DFT results

## hexagonal YIr$_{3}$B$_{2}$ [P6/mmm, no. 191]
DFT-r2SCAN results
V/N: 13.4 Å^3/atom
measured: YIr3B2 (C2/m): volume 13.18 Å³/atom (diffraction)